{"formula": "monoclinic W4Se5Te3", "sg": "Cm", "xc": "rev-vdW-DF2", "hole mass (harmonic mean over directions) [m_e]": 0.930}
{"formula": "Al3BN4", "sg": "P3m1", "xc": "PET-MAD-S 1.6 (machine-learned potential)", "formation energy [eV/atom]": -1.3}
{"formula": "monoclinic Ag2In2SeTe3", "sg": "Pm", "case": "Pm order with 50% unlike pairs", "xc": "r2SCAN+rVV10", "remark": "doubtful: it includes the strain energy of another functional's geometry", "formation energy [eV/atom]": -0.3}
{"formula": "orthorhombic Ba3ZrTi2O9", "sg": "Cmm2", "case": "at 5 GPa", "xc": "DFT (PBEsol)", "remark": "doubtful", "hole mass (harmonic mean over directions) [m_e]": 1.139}
{"formula": "trigonal W2S3Te", "sg": "P3m1", "case": "-3.6% uniaxial strain along [1-100]", "xc": "DFT (LDA)", "calculated band gap [eV]": 0.5}
{"formula": "Ta5Ge3", "sg": "I4/mcm", "case": "+1.5% biaxial strain in the (001) plane, other dimensions held", "measured": "unstrained Ta5Ge3 (α, I4/mcm): band gap 0 eV (metallic, no gap)", "xc": "DFT (PBE)", "calculated band gap [eV]": 0.0}
{"formula": "ilmenite-type MgSnO3", "xc": "DFT (PBEsol)", "remark": "doubtful", "birefringence (extraordinary less ordinary index)": -0.093}
{"formula": "hexagonal SbVSe4", "sg": "P-6m2", "case": "+3% biaxial strain in the (11-20) plane", "xc": "PBE+D3(BJ)", "lattice constant a [Å]": 3.536, "lattice constant c [Å]": 13.21, "density [g/cm³]": 5.797, "mean distance to the nearest neighbour [Å]": 2.657, "shortest distance from V to its first shell of neighbours [Å]": 2.537, "longest distance from V to its first shell of neighbours [Å]": 2.571}
{"formula": "tetragonal Ni6AlGe", "sg": "P4/mmm", "case": "+3.6% shear strain between [001] and [110]", "xc": "SevenNet-l3i5 (machine-learned potential)", "energy relative to the unstrained cell [meV/atom]": 4.653, "shear stress [GPa]": 3.665}
{"formula": "RbNiF3", "sg": "Pm-3m", "measured": "RbNiF3 (P63/mmc): volume 14.09 Å³/atom (diffraction)", "xc": "DFT (LDA)", "volume [Å³/atom]": 12}
{"formula": "orthorhombic CuGaO2", "sg": "Cmc21", "case": "at 5 GPa", "measured": "CuGaO2 (R-3m) at ambient pressure: volume 11.32 Å³/atom (diffraction)", "xc": "DFT (PBEsol)", "volume [Å³/atom]": 11}
{"formula": "Rh3Si2", "sg": "P-3m1", "xc": "DFT (r2SCAN)", "lattice constant a [Å]": 3.967, "lattice constant c [Å]": 5.056, "density [g/cm³]": 8.792, "mean distance to the nearest neighbour [Å]": 2.404, "shortest distance from Si to its first shell of neighbours [Å]": 2.379, "longest distance from Si to its first shell of neighbours [Å]": 2.655}